Computed values

Li2TaO3 [Fddd], Cd substituting for Li (site 1 of 2), 12.5% Cd / HSE06 hybrid DFT / calculated widest band gap in the vicinity of the Fermi level 2.727 eV
MgZn3S2Se2 [Pm], Mg_Zn (q = 0) defect (site 3 of 3), 32 atoms per supercell / HSE06 hybrid DFT / calculated widest band gap in the vicinity of the Fermi level 3.034 eV / calculated energy of the lowest unoccupied state relative to the highest occupied state 3.034 eV
Cd2Zn3Se2Te3 [Cm], Cl substituting for Se (next to 3 Cd and 1 Zn), 16.7% Cl / r2SCAN meta-GGA / calculated widest band gap in the vicinity of the Fermi level 1.232 eV / calculated energy of the lowest unoccupied state relative to the highest occupied state 0.000 eV
strontium hafnium oxide SrHfO3 [R-3c] / r2SCAN meta-GGA / calculated widest band gap in the vicinity of the Fermi level 4.723 eV / calculated energy of the lowest unoccupied state relative to the highest occupied state 4.723 eV; vs experiment: SrHfO3 (cubic perovskite, Pm-3m): band gap 6.1 eV
yttrium scandium indium nitride YSc4In2N7 [C2/m], Pb_Sc defect (site 2 of 2), sublattice concentration 1/8 / r2SCAN+rVV10 / calculated widest band gap in the vicinity of the Fermi level 0.981 eV / calculated energy of the lowest unoccupied state relative to the highest occupied state 0.102 eV
Ga4Al4As7Sb [Cm] / TM / calculated widest band gap in the vicinity of the Fermi level 0.811 eV / calculated energy of the lowest unoccupied state relative to the highest occupied state 0.811 eV
SrTaNO2 [I4cm], La_Sr defect, sublattice concentration 1/8 / HSE06 hybrid DFT / calculated widest band gap in the vicinity of the Fermi level 2.424 eV / calculated energy of the lowest unoccupied state relative to the highest occupied state 0.000 eV; vs experiment: undoped SrTaNO2 (alloy, I4/mcm): band gap 2.16 eV (diffuse reflectance)
SrLaAuSTe2 [Cmcm], K_Sr defect, sublattice concentration 1/6 / HSE06 hybrid DFT (remark: doubtful: the cells may differ in a second way, such as a distortion that only some of them made, so their differences needn't come from the stated change) / calculated widest band gap in the vicinity of the Fermi level 1.427 eV / calculated energy of the lowest unoccupied state relative to the highest occupied state 0.000 eV
ordered Hg0.5Zn0.5Se [P1] / GW (G0W0 from r2SCAN) / calculated widest band gap in the vicinity of the Fermi level 0.631 eV / calculated energy of the lowest unoccupied state relative to the highest occupied state 0.631 eV
BeTe [F-43m], S substituting for Te, 12.5% S / r2SCAN meta-GGA / calculated widest band gap in the vicinity of the Fermi level 2.200 eV / calculated energy of the lowest unoccupied state relative to the highest occupied state 2.200 eV; vs experiment: undoped BeTe (zincblende, F-43m): band gap 2.7 eV
BiTaO4 [Pnc2] / r2SCAN meta-GGA / calculated widest band gap in the vicinity of the Fermi level 3.709 eV / calculated energy of the lowest unoccupied state relative to the highest occupied state 3.709 eV; vs experiment: BiTaO4 (P-1): band gap 2.77 eV (powder, UV-visible diffuse reflectance)
cesium potassium silver antimonide Cs3KAg2Sb2 [Pm], Hg_Ag defect, sublattice concentration 1/8 / SOGGA (remark: doubtful) / calculated widest band gap in the vicinity of the Fermi level 0.632 eV
scandium gallium aluminum nitride Sc3GaAl2N6 [P-3m1], V_Sc (q = 0) defect (site 1 of 2), 48 atoms per supercell / DFT (PBEsol) (remark: doubtful: the moment doesn't fit the electron count, so bands are partly filled on this k-mesh) / calculated widest band gap in the vicinity of the Fermi level 0.986 eV / calculated energy of the lowest unoccupied state relative to the highest occupied state 0.000 eV
Mg2Cd5STe6 [Cm] / HSE06 hybrid DFT / calculated widest band gap in the vicinity of the Fermi level 1.746 eV / calculated energy of the lowest unoccupied state relative to the highest occupied state 1.746 eV
copper zinc indium sulfide CuZn3InS5 [P1], Ga_In defect (site 1 of 2), sublattice concentration 1/4 / BLYP / calculated widest band gap in the vicinity of the Fermi level 1.018 eV / calculated energy of the lowest unoccupied state relative to the highest occupied state 1.018 eV
LaFI2, Y_La defect in a sheet, sublattice concentration 1/9 / optB88-vdW / calculated widest band gap in the vicinity of the Fermi level 2.582 eV / calculated energy of the lowest unoccupied state relative to the highest occupied state 2.582 eV
NaLaS2O8 [P-1], Eu_La defect, sublattice concentration 1/4 / HSE06 hybrid DFT / calculated widest band gap in the vicinity of the Fermi level 3.823 eV / calculated energy of the lowest unoccupied state relative to the highest occupied state 2.350 eV / net spin magnetic moment per cell 6 μB / highest spin moment of any atom 5.992 μB
CdCN2 [R-3m], Sr_Cd defect, sublattice concentration 1/13 / DFT-LDA / calculated widest band gap in the vicinity of the Fermi level 2.267 eV / calculated energy of the lowest unoccupied state relative to the highest occupied state 2.267 eV
ilmenite-type ZnSiO3 [R-3] / HSE06 hybrid DFT / calculated widest band gap in the vicinity of the Fermi level 5.926 eV / calculated energy of the lowest unoccupied state relative to the highest occupied state 5.926 eV
lithium vanadium nitride LiVN2 [I-42d], Ti_V defect, sublattice concentration 1/10 / HSE06 hybrid DFT (remark: doubtful: the k-mesh, or the interpolation on it, may be too coarse) / calculated widest band gap in the vicinity of the Fermi level 2.113 eV / calculated energy of the lowest unoccupied state relative to the highest occupied state 0.000 eV
cesium potassium antimonide CsKSb3 [Fmmm] / HSE06 hybrid DFT / calculated widest band gap in the vicinity of the Fermi level 0.298 eV / calculated energy of the lowest unoccupied state relative to the highest occupied state 0.298 eV
CdCl2, sheet / HSE06 hybrid DFT / calculated widest band gap in the vicinity of the Fermi level 5.173 eV / calculated energy of the lowest unoccupied state relative to the highest occupied state 5.173 eV
La2GeMoO8 [I-4], neutral O vacancy (next to 1 Ge), 24-atom cell / DFT (PBEsol) / calculated widest band gap in the vicinity of the Fermi level 1.158 eV / calculated energy of the lowest unoccupied state relative to the highest occupied state 1.158 eV
K5AuO2Te [P4/mmm], V_K (q = 0) defect (10-fold site), 36 atoms per supercell / HSE06 hybrid DFT / calculated widest band gap in the vicinity of the Fermi level 2.390 eV / calculated energy of the lowest unoccupied state relative to the highest occupied state 0.000 eV / net spin magnetic moment per cell 1 μB / highest spin moment of any atom 0.122 μB
chalcopyrite CdSiAs2, Cl_As defect, sublattice concentration 1/16 / r2SCAN meta-GGA / calculated widest band gap in the vicinity of the Fermi level 0.685 eV / calculated energy of the lowest unoccupied state relative to the highest occupied state 0.685 eV; vs experiment: undoped CdSiAs2 (I-42d): band gap 1.6 eV
Ga2Al2PAs3 [Pmm2], H_i (q = 0) defect, 32 atoms per supercell / vdW-DF-C09 / calculated widest band gap in the vicinity of the Fermi level 0.800 eV / calculated energy of the lowest unoccupied state relative to the highest occupied state 0.000 eV
LiAg2SbS4 [I-4], V_S (q = 0) defect, 32 atoms per supercell / HSE06 hybrid DFT / calculated widest band gap in the vicinity of the Fermi level 1.738 eV / calculated energy of the lowest unoccupied state relative to the highest occupied state 1.738 eV
ScZn2SbO6 [R3], neutral O interstitial, 40-atom cell / HSE06 hybrid DFT / calculated widest band gap in the vicinity of the Fermi level 4.238 eV / calculated energy of the lowest unoccupied state relative to the highest occupied state 4.238 eV
cation-ordered rock-salt Li3NbO4 / HSE06 hybrid DFT / calculated widest band gap in the vicinity of the Fermi level 5.521 eV / calculated energy of the lowest unoccupied state relative to the highest occupied state 5.521 eV
wurtzite InN [P63mc] / HSE06 hybrid DFT / calculated widest band gap in the vicinity of the Fermi level 0.756 eV / calculated energy of the lowest unoccupied state relative to the highest occupied state 0.756 eV; vs experiment: band gap 0.69 eV
calcite-type FeBO3, O_i (q = 0) defect, 40 atoms per supercell / HSE06 hybrid DFT / calculated widest band gap in the vicinity of the Fermi level 3.389 eV / calculated energy of the lowest unoccupied state relative to the highest occupied state 3.389 eV / net spin magnetic moment per cell 0.000 μB / highest spin moment of any atom 4.241 μB
Ga6AlAsSb6 [Imm2] / MS-PBEl / calculated widest band gap in the vicinity of the Fermi level 0.310 eV / calculated energy of the lowest unoccupied state relative to the highest occupied state 0.310 eV